formula & space group & system & theory & remark & result & expt. \\
\hline
Li3SbO4 & Pmn21, orthorhombic & at 3 GPa & DFT (PBEsol) & - & volume 11 Å³/atom & Li3SbO4 (P2/c) at ambient pressure: volume = 9.49 Å³/atom (293 K, diffraction) \\
Li4TiS3O & Cmc21 & - & DFT-LDA & - & theoretical minimum direct band gap 1.848 eV & - \\
Na2LiS3 & Amm2, orthorhombic & - & r2SCAN meta-GGA & - & electron effective mass m* 0.34 mₑ & - \\
SrCaMn2Bi4 & P4mm & - & DFT (PBE) & not the ground state; doubtful & average DOS within approximately ±0.2 eV of the Fermi level 0.670 states/eV per atom & - \\
SnPtS4 & P2/m & -2% biaxial strain in the (001) plane & PET-OMAD-S+D3(BJ) (machine-learned potential) & - & energy difference ΔE with respect to the unstrained lattice 5.219 meV atom⁻¹; mean biaxial stress (tension positive) -2.317 GPa & - \\
Sc2CuGeN4 & P-6m2, hexagonal & cell parameters taken from Sc2CuSiN4 & DFT-LDA & - & average DOS within approximately ±0.2 eV of the Fermi level 0.424 states/eV per atom & - \\
LaTi2SbO6 & Cm, monoclinic & - & DFT (PBEsol) & - & lattice parameter a 5.703 angstrom; b 5.468 angstrom; unit-cell parameter c 7.903 angstrom; theoretical density 6.124 g/cm^3; average distance from each atom to its closest neighbor 1.997 angstrom; β (conventional cell) 95.49 deg & - \\
In2ScLaO6 & P-6m2 & - & DFT (PBEsol) & - & theoretical density 5.806 g/cm^3; average distance from each atom to its closest neighbor 2.165 angstrom; lattice parameter a 3.627 angstrom; unit-cell parameter c 12.79 angstrom; average nearest-neighbor distance at the 5-coordinate La site 2.237 angstrom & - \\
Li3Pb & Fm-3m, cubic & - & PET-OMAD-S (machine-learned potential) & - & isotropic shear modulus μ (Hill approximation) 14.20 GPa; Young's modulus (Voigt–Reuss–Hill average) 35.96 GPa; single-crystal elastic constant C11 31.76 GPa; single-crystal elastic constant C12 22.62 GPa; single-crystal elastic constant C44 28.88 GPa; Poisson's ratio νH in the Hill approximation 0.267 & - \\
WMo2S6 & Cm, monoclinic & +1.5% [010] uniaxial strain & optB88-vdW & - & theoretical minimum direct band gap 1.277 eV & - \\
LuGaO3 & P63/mmc, hexagonal & -3.6% [1-100] uniaxial strain & DFT (PBEsol) & - & mean transverse strain ε_trans 1.252 % & - \\
Hf2Sn2S7Te & Cm & - & r2SCAN meta-GGA & - & theoretical minimum direct band gap 0.218 eV & - \\
Li2NbOsO6 & R3, rhombohedral & - & RPBE & - & average DOS within approximately ±0.2 eV of the Fermi level 0.611 states/eV per atom & - \\
Ba3Al2SnO8 & Cm, monoclinic & - & rigid-ion Morse (force field) & - & frequency of the lowest Γ-point optical mode (negative values denote imaginary frequencies) -85.43 cm^-1 & - \\
TiMo & Cmmm & +1.12% shear strain between [100] and [010] & EAM (force field) & doubtful: it relaxed to a cell whose proportions differ from the given one's by over 8% & energy difference ΔE with respect to the unstrained lattice 0.603 meV atom⁻¹; τ 1.044 GPa & - \\
TaW3CN3 & Cm, monoclinic & - & PET-OMAD-S (machine-learned potential) & - & isotropic shear modulus μ (Hill approximation) 57.23 GPa; Young's modulus (Voigt–Reuss–Hill average) 160.7 GPa & - \\
CeO2 & I41/amd, tetragonal & - & MACE-MPA-0 (machine-learned potential) & - & heat of formation -3.5 eV per atom & CeO2 (Fm-3m): formation enthalpy = -1083 kJ/mol (298.15 K) \\
KH & Fm-3m, cubic & - & MACE-MPA-0 (machine-learned potential) & - & volume 23 Å³/atom & volume = 23.15 Å³/atom (diffraction) \\
La4HfTi3O14 & R-3m, rhombohedral & -3.6% isotropic strain within the (0001) plane & DFT (PBE) & - & lattice parameter a 7.201 angstrom; unit-cell parameter c 18.91 angstrom; theoretical density 6.464 g/cm^3; average distance from each atom to its closest neighbor 2.064 angstrom; shortest O–neighbor distance in the first coordination shell 1.942 angstrom; maximum first-shell O–neighbour separation r_max 2.280 angstrom & - \\
Ga3PAs2 & Imm2, orthorhombic & -0.75% [001] uniaxial strain & GFN1-xTB (tight binding) & without LO-TO splitting & top zone-centre optical mode 309 cm^-1 & - \\
CsAuTe & Pmma, orthorhombic & (001) biaxial strain, ε∥ = -3.6%, ε⊥ = 0 & DFT (PBEsol) & doubtful & static dielectric constant 11 & - \\
SnSiO4 & Cmmm, orthorhombic & +2% isotropic strain within the (001) plane & DFT (PBEsol) & without LO-TO splitting & top zone-centre optical mode 787 cm^-1 & - \\
Cu4SSe & Amm2, orthorhombic & - & DFT (PBE) & - & frequency of the lowest Γ-point optical mode (negative values denote imaginary frequencies) 52.34 cm^-1 & - \\
Ga5AlN6 & P3m1 & - & r2SCAN meta-GGA & - & theoretical bandgap energy 2.8 eV & - \\